First-principles data

Compound & Space group & System & Functional & Remark & Result & experimental value \\
\hline
Ag₂GeMgS₄ & Pc, No. 7 & (010)-oriented surface & RPBE & - & adsorption energy of H by RPBE 0.88 eV & - \\
Cu₁₅Ge₈Mg₈TaTe₃₂ & I-4, No. 82 & - & r2SCAN+rVV10 & the magnetic order is undecided & largest atomic moment 0.55 μB; magnetisation 0.00 T; size of the spin polarisation at Fermi level 0.00 %; lead of parallel spins over the best other order -1 meV per magnetic atom & - \\
Nb₂RuTa₂ & I4/mmm, No. 139 & - & r2SCAN & - & density 12.69 g/cm³; energy above competing phases -1 meV/atom; cohesive energy 7.27 eV/atom; states at Fermi level 0.56 per eV per atom & - \\
Be₃GeNi₄ & P4/mmm, No. 123 & - & r2SCAN+rVV10 & - & magnetic moment 0.00 μB per atom & - \\
Ag₂La₂Sn₃ & Cmcm, No. 63 & - & r2SCAN+rVV10 & - & density 7.76 g/cm³; energy above competing phases 10 meV/atom; cohesive energy 4.27 eV/atom; states at Fermi level 0.25 per eV per atom & - \\
CaPd₆Y & P4/mmm, No. 123 & (112)-oriented surface & r2SCAN & - & adsorption energy of O by r2SCAN 0.00 eV; adsorption energy of CO by r2SCAN -2.46 eV; adsorption energy of O less that of CO by r2SCAN 2.462 eV & - \\
Ta₂Te & P4/nmm, No. 129 & - & r2SCAN+D4 & - & magnetic moment 0.00 μB per atom & - \\
calcite-type BFeO₃ & R-3c, No. 167 & (10-14)-oriented surface & r2SCAN+U+rVV10 & - & ionization energy 7.29 eV & - \\
Cu2BeGeSe4 & I-4 & - & r2SCAN & - & magnetic moment 0.00 μB per atom & - \\
Co₄Fe₃Ga & P4/mmm, No. 123 & (112)-oriented surface & r2SCAN & - & work function 4.82 eV & - \\
O₁₀RaV₄ & P-1, No. 2 & neutral vanadium vacancy, at the V-rich extreme & r2SCAN+U & - & formation energy 8.40 eV & - \\
Ag₈In₈PSe₈Te₇ & C2, No. 5 & - & HSEsol & - & volume 29.2 Å³ per atom & - \\
C40 NbSi2 & P6222 & - & r2SCAN & - & magnetic moment 0.00 μB per atom & - \\
NbMo4Ni4P4 & I4/m & - & r2SCAN & - & calculated band gap 0.00 eV & - \\
BaCl₆Pb₂ & P-31m, No. 162 & - & HSE06 & - & calculated least direct gap 4.56 eV & - \\
Fe₁₀ScSi₂ & Immm, No. 71 & - & r2SCAN & - & largest atomic moment 2.81 μB; magnetisation 1.69 T; size of the spin polarisation at Fermi level 17 %; lead of parallel spins over the best other order 156 meV per magnetic atom & - \\
rock-salt ScSe & Fm-3m, No. 225 & - & PBEsol & - & bulk modulus 92 GPa & - \\
GaNd₂Te & R-3m, No. 166 & (02-21)-oriented surface & r2SCAN & perhaps lowered by a distortion & surface energy 0.92 J/m² & - \\
Bi₂ClO₄Sm & P4/mmm, No. 123 & - & r2SCAN (on a learned potential's structures, which DFT didn't relax again where its forces were small, with any size correction from that potential's own relaxations) & - & migration barrier for interstitial Cu along the easiest path 0.57 eV & - \\
Br₁₆Ge₅Mn₃ & C2/m, No. 12 & - & r2SCAN & the magnetic order is undecided & magnetic moment 0.21 μB per atom & - \\
Co(HCO2)2·2H2O & P21/c & - & r2SCAN+U & - & volume 9.4 Å³ per atom & volume = 9.44 Å³/atom (100 K, diffraction) \\
O₅Ra₂Sc₂ & Pbam, No. 55 & - & HSE06 & - & calculated least direct gap 4.20 eV; calculated band gap with spin-orbit coupling 3.99 eV & - \\
Fe₂GaNi inverse Heusler alloy & - & - & r2SCAN & - & volume 11.7 Å³ per atom & Fe2GaNi (Fm-3m): volume = 12.07 Å³/atom (diffraction) \\
Ba₄O₁₀Ti₃ & Cmce, No. 64 & (100)-oriented surface & r2SCAN+rVV10 & - & surface energy 1.08 J/m² & - \\